Simulation summary

DFT (PBEsol) predicts that hexagonal La2O2S (P-3m1) (+4.5% biaxial strain in the (0001) plane, other dimensions held) (remark: without LO-TO splitting) has a highest Γ-point phonon frequency of 411 cm⁻¹.
HSE06 hybrid DFT gives NaNbO3 (P4mm, No. 99) a computed minimum direct band gap of 4.079 eV. Experiment gives NaNbO3 (Pbcm) a smallest direct gap of 4.45 eV (295 K, spectroscopic ellipsometry).
WC gives Mg2In3 (R-3m, No. 166) a mean density of states in a window of roughly ±0.2 eV centred on E_F of 0.367 states/eV per atom.
MACE-MPA-0 (machine-learned potential) predicts that CoAl6Ge2 (P-6, No. 174) has a second-order elastic constant C11 of 83.07 GPa, a second-order elastic constant C12 of 90.25 GPa, a second-order elastic constant C13 of 53.91 GPa, a second-order elastic constant C33 of 101.0 GPa and a second-order elastic constant C44 of 9.38 GPa.
SevenNet-0 (machine-learned potential) predicts that Cs2RbNbOF5 (I4mm, No. 107) (under biaxial strain of +1% in the (100) plane) has a strain energy of 0.443 meV per atom and a mean in-plane stress σ_∥ (positive = tensile) of 0.314 GPa.
PET-OMat-S (machine-learned potential) gives Zn6S2SeTe3 (P3m1, No. 156) a heat of formation of -0.57 eV per atom.
AM05 predicts that KUCuS3 (Cmcm, No. 63) (uniaxial strain ∥ [001]: +1%) has a computed band gap of 0.00 eV.
HSE06 hybrid DFT gives PbCl2-type CdF2 a maximum distance from F to its first-shell neighbors of 2.363 Å.